When tetragonal Hg4Cu (I4/mmm) is calculated with BEEF-vdW (remark: doubtful: it relaxed to a cell whose proportions differ from the given one's by over 8%), the volume is 25.8 Å³ per atom. When Ta2NbMoC3 (R3m) is calculated with GGA-PBEsol, the formation energy is -0.45 eV per atom. When trigonal TiMoSi2C4 (P3m1) (at 8 GPa) is calculated with optB88-vdW, the density of states within about 0.2 eV of the Fermi level is 0.261 states/eV per atom. We ran r²SCAN on tetragonal ordered Sc0.75Ga0.25N (I4/mmm) (at 5 GPa) and found that its lowest optical phonon at the zone centre (negative if imaginary) is 93.83 cm⁻¹. We ran SevenNet-l3i5 (machine-learned potential) on tetragonal Sr2TiRuO6 (I4/m) (at 10 GPa) and found that its lowest optical phonon at the zone centre (negative if imaginary) is 42.69 cm⁻¹. When B2 RuAl (Pm-3m) (+1.5% biaxial strain in the (110) plane) is calculated with vdW-DF3-opt2, the lowest optical phonon at the zone centre (negative if imaginary) is 282.9 cm⁻¹. When trigonal KIrTe2 (P-3m1) is calculated with GGA-PBEsol, the elastic constant C33 is 59.00 GPa, the elastic constant C44 is 23.08 GPa, the Poisson's ratio (Hill average) is 0.259, the longitudinal speed of sound in a polycrystal is 3.457 km/s, the transverse speed of sound in a polycrystal is 1.970 km/s and the elastic Debye temperature is 215.7 K. When Mg5Ti3 (I4/mmm) is calculated with vdW-DF2, the volume is 20.1 Å³ per atom. When monoclinic Na2Li2TiO4 (C2/m) is calculated with r²SCAN (remark: doubtful), the hole mass (harmonic mean over directions) is 1.329 m_e. We ran r²SCAN on Cd2HgSe3 (Cmc21) and found that its volume is 29.1 Å³ per atom. We ran evGW0@PBEsol on tetragonal BeLiAgGeS4 (I-4) and found that its calculated smallest direct gap is 2.895 eV. We ran r²SCAN on tetragonal ordered Cs0.5Rb0.5AgSe (P4mm) (on the lattice of CsRbNa2Se2) and found that its lowest optical phonon at the zone centre (negative if imaginary) is 28.54 cm⁻¹. When tetragonal Sc6ZnGeN8 (P-42m) is calculated with r²SCAN, the lattice constant a is 4.805 Å, the lattice constant c is 9.502 Å, the density is 3.935 g/cm³ and the mean distance to the nearest neighbour is 2.010 Å. When BeZn4SeTe4 (Imm2) (-1.5% biaxial strain in the (001) plane) is calculated with WC, the calculated band gap is 1.23 eV. In the lab, Li2O (Fm-3m) shows a band gap of 8.0 eV (single crystal). We ran PBE0 on trigonal dilithium oxide (P-3m1) and found that its calculated band gap is 4.25 eV. When NiCuTe (F-43m) (-2% biaxial strain in the (001) plane) is calculated with GGA-PBEsol, the volume is 16.0 Å³ per atom. We ran PET-MAD-S 1.6 (machine-learned potential) on Mg2Cd2HgTe5 (R3m) (at 3 GPa) and found that its lowest optical phonon at the zone centre (negative if imaginary) is 16.95 cm⁻¹. When rhombohedral Sn2BiSbTe5 (R3m) is calculated with rVV10, the bulk modulus is 30 GPa. We ran SevenNet-0 (machine-learned potential) on monoclinic ordered CaZn0.5Cd1.5GaAl (C2) (+0.75% shear strain between [001] and [010]) and found that its lowest optical phonon at the zone centre (negative if imaginary) is 33.76 cm⁻¹. When hexagonal YPdP (P6_3/mmc) is calculated with HSE, the elastic constant C44 is 44.68 GPa, the Poisson's ratio (Hill average) is 0.316, the longitudinal speed of sound in a polycrystal is 5.320 km/s, the transverse speed of sound in a polycrystal is 2.758 km/s and the elastic Debye temperature is 346.6 K. As measured, unstrained SiC (P63mc) has a volume of 10.34 Å³/atom (diffraction). When wurtzite carborundum (-0.75% biaxial strain in the (11-20) plane) is calculated with Tersoff (force field), the volume is 10.0 Å³ per atom. When tetragonal YGaO2Te (P4mm) is calculated with HSE, the lowest optical phonon at the zone centre (negative if imaginary) is 93.25 cm⁻¹. We ran r²SCAN on tetragonal Pt3ZnGa2 (P4/mmm) and found that its volume is 14.6 Å³ per atom. We ran LDA on HgBe4STe4 (R3m) and found that its calculated band gap is 0.37 eV. We ran r²SCAN on tetragonal TaCuAl2 (P4/mmm) and found that its volume is 14.7 Å³ per atom. When tetragonal NbPtCu2 (P4/mmm) is calculated with GGA-PBEsol, the calculated band gap is 0.00 eV. When rhombohedral ScSnSbTe4 (R3m) (-1% uniaxial strain along [0001]) is calculated with r²SCAN+rVV10, the lowest optical phonon at the zone centre (negative if imaginary) is 34.25 cm⁻¹. We ran PET-OMat-S (machine-learned potential) on PdPt2Sb2 (R-3m) (+2% uniaxial strain along [1-100]) (remark: without LO-TO splitting) and found that its highest zone-center phonon frequency is 172 cm⁻¹. We ran HSE on Ga3AlN2As2 (Cmm2) and found that its formation energy is -0.28 eV per atom. We ran GGA-PBEsol on Ta2RuNiSn2 (I-42d) and found that its bulk modulus is 174 GPa. Experimentally, CdGeP2 (I-42d) has a Debye temperature of 340 K (chalcopyrite, calorimetric, 0 K value, low-temperature specific heat). When chalcopyrite cadmium germanium diphosphide is calculated with GGA-PBEsol, the elastic constant C44 is 49.50 GPa, the Poisson's ratio (Hill average) is 0.285, the longitudinal speed of sound in a polycrystal is 5.151 km/s, the transverse speed of sound in a polycrystal is 2.827 km/s and the elastic Debye temperature is 334.0 K. We ran LDA on TaS (Cm) and found that its density of states within about 0.2 eV of the Fermi level is 0.216 states/eV per atom and its mean Fermi velocity is 2.604 10⁵ m/s.